Simulation summary

Compound  Symmetry  System  Functional  Remark  Result  experiment
tetragonal Ni2 Si2 Zr1  No. 139  -0.75% equibiaxial strain in (110)  HSE12s  without LO-TO splitting  maximum zone-center phonon frequency (no LO-TO splitting) 494 cm-1  -
monoclinic Al1 Li1 O8 S2  No. 12  -  GGA-PBEsol  -  E_f -1.9 eV atom⁻¹  -
orthorhombic Sc2 Si3  No. 44  -  GGA-PBEsol  -  average volume per atom 18 Å³ per atom  -
monoclinic Al1 C2 F4 Lu3  No. 8  -  optB88-vdW  -  calculated E_g (direct) 1.466 eV  -
monoclinic Ba1 O5 Ti2  No. 5  -  HSE06  -  calculated E_g 3.8 eV  band gap 3.4 eV (single crystal, optical absorption edge)
rhombohedral Au3 Se1 Ta1 Te3  No. 160  -  GGA-PBEsol  -  lowest Γ-point phonon frequency excluding acoustic modes (imaginary reported as negative) 35.37 cm-1  -
hexagonal C2 Cd1 Si1 Zr4  No. 187  constrained to the Zr4InSiC2 lattice  HSE06  -  density of states within about 0.2 eV of the Fermi energy 0.303 states/eV per atom  -
rhombohedral O2 Rb1 Sc1  No. 166  -  LDA  -  calculated E_g (direct) 0.929 eV  -
FeRh3Al2  P4/mmm  +1.5% uniaxial strain along [100]  HISS  -  density of states within about 0.2 eV of the Fermi energy 0.169 states/eV per atom; electron spin polarization in an energy window around E_F -29.25 %; largest local spin magnetic moment μ_spin 3.601 Bohr magnetons; strain energy -5.058 meV/atom; axial stress under uniaxial loading (tensile positive) 5.191 GPa  -
monoclinic Nb1 Ta1 V3  No. 8  at 12 gigapascals  r²SCAN  -  maximum distance from Nb to its first-shell neighbors 3.183 Å; relative volume change -5.640 %  -
Hf2PtPd  Amm2  -  vdW-DF2  -  density of states within about 0.2 eV of the Fermi energy 0.577 states/eV per atom; average electron speed at the Fermi level 3.623 10⁵ m/s  -
orthorhombic O7 Si2 Sr1 Zr1  No. 63  -  rigid-ion Morse (force field)  -  lowest Γ-point phonon frequency excluding acoustic modes (imaginary reported as negative) 67.95 cm-1  -
TaRuCu4  F-43m  -  GGA-PBEsol  -  lowest Γ-point phonon frequency excluding acoustic modes (imaginary reported as negative) 109.2 cm-1  -
monoclinic Ca1 Cd1 I2 O2 Pb1  No. 8  -  r²SCAN  -  highest Γ-point phonon frequency of the simulation cell 471.8 cm-1  -
tetragonal Ba3 In2 O6  No. 139  +2% strain along the [110] axis, no transverse cell relaxation  GGA-PBEsol  -  strain energy 3.881 meV/atom; axial stress under uniaxial loading (tensile positive) 3.576 GPa  -
orthorhombic Cd1 Sn1 Sr1 Zn2  No. 44  -  r²SCAN  -  theoretical density 6.329 g/cm³; ⟨d_NN⟩ 2.807 Å; cell length a 4.434 Å; length of lattice vector b 4.488 Å; c 11.85 Å; ⟨d⟩ from the Cd site to its 5 NNs 2.817 Å  -